Simulation summary

Compound; Space group; Case; Theory; Result
Cu2ZnHfTe4; I-4; interstitial H; r2SCAN, against HSE06's band edges; "defect's donor level, below the conduction-band bottom 0.86 eV; defect's acceptor level, above the valence-band top 0.58 eV; defect's deepest level, from the nearer band edge 0.58 eV; formation energy of interstitial H⁺ at the valence-band top 0.98 eV"
zinc-blende BP; F-43m; (110) surface, slab: large; the study of adsorption in HSE06 (starting from r2SCAN's structures); adsorption energy of H by HSE06 -0.26 eV
Zn₃CdMgO₅; Pna2₁, orthorhombic; -; HSE06; volume 12.7 Å³ per atom
pyrite-type IrO₂; -; (111) surface plane; r2SCAN; "adsorption energy of H by r2SCAN -1.07 eV; adsorption energy of CH3 by r2SCAN 0.08 eV; adsorption energy of H less that of CH3 by r2SCAN -1.15 eV"
Mg3ZnO4; I4/mmm; -; a hybrid's calculation of manganese's light (HSE06 ΔSCF on r2SCAN+U's structure, scaled to measurement); energy of Mn²⁺'s emission 1.64 eV
SnGa₂Mg₃O₈; P2/m, monoclinic; carriers: electrons; HSE06; least vertical distance from the electrons' band to the next, near its edge, in HSE06, up to 5 eV 2.40 eV
AlMo₂B₂; P4/mbm, tetragonal; (100) surface plane; r2SCAN; surface energy 2.95 J/m²
Fe₃Y; R3̄m, rhombohedral; -; r2SCAN; energy of formation 0.01 eV per atom